Calculations on Pd8AuAl2 [Immm] with r²SCAN yield a cell volume per atom of 15 Å³/atom.

With r²SCAN, we obtain for PmNpO4 [P4/mbm] a cell volume per atom of 14 Å³/atom.

Calculations on In3O3(PO4) [R3m] with r²SCAN yield a cell volume per atom of 14 Å³/atom.

Calculations on Tl2CuI2Cl2 [I4/mmm] with r²SCAN+rVV10 yield a cell volume per atom of 29 Å³/atom.

Calculations on Ti4NbCo [P4/mmm] with r²SCAN yield a cell volume per atom of 16 Å³/atom.

With r²SCAN+rVV10, we obtain for C18H10F8N2O2 [C2/c] a cell volume per atom of 10 Å³/atom.

Calculations on Zr4NiRu [I422] with r²SCAN yield a cell volume per atom of 19 Å³/atom.

With r²SCAN, we obtain for In3Ga12Sn [P4/mmm] a cell volume per atom of 20 Å³/atom.

With r²SCAN+U, we obtain for TlPuO3(SeO3) [P1] a cell volume per atom of 19 Å³/atom.

Calculations on C2H10CrN2O4 [P212121] with r²SCAN+U+rVV10 yield a cell volume per atom of 9 Å³/atom. Experiment gives it a volume of 9.29 Å³/atom (293 K, diffraction).

Calculations on Sc4RuIr2 [R-3m] with r²SCAN yield a cell volume per atom of 19 Å³/atom.

Calculations on LaAu2Sn2 [I4/mmm] with r²SCAN yield a cell volume per atom of 25 Å³/atom.

With r²SCAN+rVV10, we obtain for C4H20B6N2O14 [P-1] a cell volume per atom of 8 Å³/atom. As measured, it has a volume of 8.29 Å³/atom (120 K, diffraction).

With r²SCAN, we obtain for Ba2RhC2 [P-3m1] a cell volume per atom of 24 Å³/atom.

With r²SCAN, we obtain for Hf2V4Si3C3 [C2/c] a cell volume per atom of 12 Å³/atom.

Calculations on La2CrO2Se2 [P-1] with r²SCAN yield a cell volume per atom of 20 Å³/atom.

Calculations on Tl2ZnGeSe4 [I-42m] with r²SCAN+rVV10 yield a cell volume per atom of 26 Å³/atom.

Calculations on Ba4OSe2S [Imma] with r²SCAN+rVV10 yield a cell volume per atom of 31 Å³/atom.

With r²SCAN, we obtain for Tl2RuOF5 [I4mm] a cell volume per atom of 17 Å³/atom.

With r²SCAN+rVV10, we obtain for CsPbBiTe3 [P21/m] a cell volume per atom of 41 Å³/atom.

With r²SCAN, we obtain for Y2MgNi2 [P4/mbm] a cell volume per atom of 20 Å³/atom.

Calculations on Li2ScNpF8 [C2] with r²SCAN yield a cell volume per atom of 12 Å³/atom.

Calculations on La6N5S [C2/m] with r²SCAN yield a cell volume per atom of 20 Å³/atom.

With r²SCAN+rVV10, we obtain for Tl3BeCl5 [I4/mcm] a cell volume per atom of 26 Å³/atom.